CsAuC2 (P4/mmm): theory against experiment

### Highest zone-center phonon (calculated without LO-TO splitting)
| source | value | notes |
|---|---|---|
| experiment | 1993 cm⁻¹ | powder, Raman |
| B3LYP+SOC | 2053 cm⁻¹ | calculated |
| hybrid DFT (HSE06) | 2063 cm⁻¹ | calculated |
| DFT (PBEsol) | 1993 cm⁻¹ | calculated |
| PET-OMat-S (machine-learned potential) | 1959 cm⁻¹ | calculated |
| DFT (r2SCAN) | 2020 cm⁻¹ | calculated |
| DFT (LDA) | 2030 cm⁻¹ | calculated |
| rev-vdW-DF2 | 1968 cm⁻¹ | calculated |